Calculated properties

ordered In0.5Ga0.5Te [P63mc] by HSE06@PBE -> calculated band-gap energy 0.59 eV
CsPdCl3 [P63/mmc], keeping the CsCuCl3 lattice by PBE -> electronic DOS in a window of about ±0.2 eV centered on the Fermi energy 1.127 states/eV per atom
Ru2CoPdSi8 [R3m] by PET-OMat-S (machine-learned potential) -> modulus of rigidity (Hill average) 37.54 GPa, Young's modulus E in the Hill approximation 104.1 GPa, c11 193.4 GPa, c12 125.8 GPa, c13 131.4 GPa, c33 209.4 GPa
Li2Co3NbO8 [R-3m], -3% uniaxial strain along [1-100] by PBE -> ΔE vs. the undeformed cell 5.181 meV atom⁻¹, uniaxial tensile stress (negative in compression) -5.332 GPa
YScAlN3 [P3m1], biaxial ε∥ = +1.5%, (0001) plane by PBE -> lowest zone-center optical phonon frequency (negative if imaginary) 141.0 cm⁻¹
cubic perovskite lead metastannate [Pm-3m] by LDA -> volume per atom 13.2 A^3/atom; vs experiment: PbSnO3 (Fd-3m): volume 15.39 Å³/atom (diffraction)
Al5N3P2 [R-3m] by PET-OMat-S (machine-learned potential) -> lowest zone-center optical phonon frequency (negative if imaginary) 121.0 cm⁻¹
ordered WSe1.5Te0.5 [P3m1] by optB88-vdW -> volume per atom 22.8 A^3/atom